Simulation summary

CuFeSb (R3m), (11-20) surface, 8.1 Å film by DFT (PBEsol) => vacuum work function 4.47 eV
YNb₂B₆, thin film exposing the (101̄0) face, film thickness ca. 14 Å, Miller–Bravais indices {11-20} in the hexagonal parent, V substitution at the outermost Nb positions by r2SCAN meta-GGA (remark: doubtful: this method may have relaxed the cell to another structure than the given one) => vacuum work function 5.71 eV
ZrSeTe (P6₃mc), freestanding sheet, 2 monolayers by DFT-LDA (remark: doubtful) => vacuum work function 5.20 eV
Ag3Te (P63/mmc), (0001) surface, 4.7 Å film by DFT-LDA (remark: doubtful) => vacuum work function 4.56 eV
AsP, Pb_As defect in a sheet, on 1 of 16 sublattice sites by PBEsol+D3(BJ) (remark: doubtful: a missing or small moment may come from starting with too little spin, or none) => vacuum work function 5.48 eV
Mg₃RhAg₂ (P3̄m1), (101̄0) surface plane, 3.9 Å slab by mTASK (remark: doubtful) => vacuum work function 2.87 eV
molybdenum(IV) oxide (Fm3̄m), (1 1 0) surface plane, 8.7 Å slab by DFT-LDA (remark: doubtful) => vacuum work function 4.19 eV [experiment: MoO2 (monoclinic distorted rutile, P21/c): work function 5.15 eV (VLEED)]
TiCr₂, thin film exposing the (101̄0) face, thickness ≈ 8 Å, Mo substituted for the outermost Cr by r2SCAN meta-GGA => vacuum work function 4.04 eV
NbSn₃S₈ (P2/m), freestanding sheet, 2 monolayers by rVV10 => vacuum work function 5.91 eV
HfZr₄Zn (P4/mmm), (1 1 0) surface plane, 8.9 Å slab by HSE06 hybrid DFT => vacuum work function 3.85 eV
YGe₃ (Cmcm), (1 1 0) surface plane, 11.8 Å slab by r2SCAN meta-GGA => vacuum work function 3.13 eV
Sc3Zn2In (P4/mmm), (110) surface, 11.7 Å film by HSEsol => vacuum work function 4.03 eV